Simulation summary

Within MACE-MPA-0 (machine-learned potential), RbNaPb2Cl6 [P4/mmm] is found to have a volume of 36.8 Å³ per atom.
Within SevenNet-l3i5+D3(BJ) (machine-learned potential), SnGeSi2O8 [Pm] is found to have a volume of 9.3 Å³ per atom.
tetragonal AuBi3 intermetallic [P4/mmm, tetragonal] was studied in DFT-PBEsol, where its volume equals 30.1 Å³ per atom.
Within SevenNet-0+D3(BJ) (machine-learned potential), MgZn3O4 [P3m1] (-0.5% biaxial strain in the (10-10) plane) is found to have a volume of 12.0 Å³ per atom.
trigonal Al3B3N5Sb [P3m1, trigonal] was studied in rev-vdW-DF2 (remark: doubtful: the cells may differ in a second way, such as a distortion that only some of them made, so their differences needn't come from the stated change), where its volume equals 10.6 Å³ per atom.
Within MACE-MPA-0 (machine-learned potential), tetragonal tin silicide SnSi5 [I-4m2, tetragonal] is found to have a volume of 22.7 Å³ per atom.
PrFe6Ge6 [Cmcm] was studied in DFT-PBE, where its volume equals 14.6 Å³ per atom.
Within DFT-PBEsol, tetragonal Mg5Se4Te [I-4m2, tetragonal] is found to have a volume of 27.5 Å³ per atom.
tetragonal EuPd2Bi2 intermetallic [P4/nmm, tetragonal] was studied in PBE+U, where its volume equals 26.0 Å³ per atom.
Within PET-OMat-S (machine-learned potential), brannerite-type MnV2O6 [C2/m] (-1% biaxial strain in the (010) plane) is found to have a volume of 11.7 Å³ per atom. Experimentally, unstrained MnV2O6 (C2/m) has a volume of 11.39 Å³/atom (diffraction).
orthorhombic rubidium graphite (RbC8) [Fddd, orthorhombic] was studied in DFT-r2SCAN, where its volume equals 13.3 Å³ per atom.
Within DFT-PBEsol, trigonal Zr2GeSiO8 [P3m1, trigonal] is found to have a volume of 23.7 Å³ per atom.
Within PET-OMAD-S (machine-learned potential), trigonal gallium aluminum arsenide Ga5AlAs6 [P3m1, trigonal] is found to have a volume of 22.8 Å³ per atom.
Within DFT-r2SCAN, rock salt carborundum is found to have a volume of 8.2 Å³ per atom. Measurements on SiC (R3m) find a volume of 10.36 Å³/atom (diffraction).
tetragonal lead aluminum zirconium oxide PbAl2ZrO6 [P4/mmm, tetragonal] was studied in DFT-PBEsol, where its volume equals 10.1 Å³ per atom.
Within PBEsol+D3, rock salt rubidium fluoride [Fm-3m, cubic] is found to have a volume of 21.5 Å³ per atom. Experiment gives RbF (Fm-3m) a volume of 22.43 Å³/atom (diffraction).
hexagonal NbMoS2Se2 [P-6m2, hexagonal] ((0001) biaxial strain, ε = -1.5%) was studied in PBE+D3(BJ), where its volume equals 18.6 Å³ per atom.
tetragonal calcium palladium phosphide CaPd2P2 [I4/mmm, tetragonal] ((001) biaxial strain, ε = +1%) was studied in DFT-PBEsol, where its volume equals 16.5 Å³ per atom.
Within PET-MAD-S 1.6 (machine-learned potential), orthorhombic Ge2SiC [Pmm2, orthorhombic] (at 3 GPa) is found to have a volume of 16.3 Å³ per atom.
Within CHGNet 0.3.0+D3(BJ) (machine-learned potential), rhombohedral bismuth sulphide (Bi2S3) [R-3m, rhombohedral] (+1% uniaxial strain parallel to [11-20]) is found to have a volume of 25.2 Å³ per atom. Experimentally, unstrained Bi2S3 (Pnma) has a volume of 25.35 Å³/atom (diffraction).
rhombohedral BiSbTe3 [R3m, rhombohedral] (at 2 GPa) was studied in PET-MAD-S 1.6 (machine-learned potential), where its volume equals 31.2 Å³ per atom.
tetragonal K2GeBr6 [P4/mnc, tetragonal] was studied in DFT-PBE, where its volume equals 33.0 Å³ per atom.
tetragonal LaMnPO [P4/nmm, tetragonal] (at 4 GPa) was studied in DFT-r2SCAN, where its volume equals 17.4 Å³ per atom.
Ag7In3 [P3m1] (-1.6% uniaxial strain along [0001]) was studied in PET-MAD-S 1.6 (machine-learned potential), where its volume equals 19.5 Å³ per atom.
trigonal TaNBr [P-3m1, trigonal] was studied in DFT (LDA), where its volume equals 16.8 Å³ per atom.
orthorhombic iron monoantimonide (FeSb) [Cmcm, orthorhombic] ((001) biaxial strain, ε = -2.4%) was studied in SevenNet-l3i5 (machine-learned potential), where its volume equals 17.0 Å³ per atom.
Within DFT (LDA), rhombohedral InBP2 [R3m, rhombohedral] ((0001) biaxial strain, ε = +2%) is found to have a volume of 18.1 Å³ per atom.
rhombohedral yttrium gallium nitride YGaN2 [R-3m, rhombohedral] was studied in revPBE, where its volume equals 12.5 Å³ per atom.
Within DFT-PBEsol, cubic manganese(II) chromite (MnCr2O4) [F-43m, cubic] ((001) biaxial strain, ε = -1%) is found to have a volume of 10.4 Å³ per atom. Measurements on unstrained MnCr2O4 (Fd-3m) find a volume of 10.72 Å³/atom (diffraction).
Within PET-OMAD-S (machine-learned potential), Nb4AlTe8 [F-43m] (+3% biaxial strain in the (111) plane) is found to have a volume of 27.1 Å³ per atom.
Within RPBE, monoclinic magnesium germanium nitride (MgGeN2) [P2_1/c, monoclinic] ((010) biaxial strain, ε = +2%) is found to have a volume of 13.5 Å³ per atom.
hexagonal tin carbide SnC3 [P-6m2, hexagonal] was studied in PBE+D3(BJ), where its volume equals 15.6 Å³ per atom.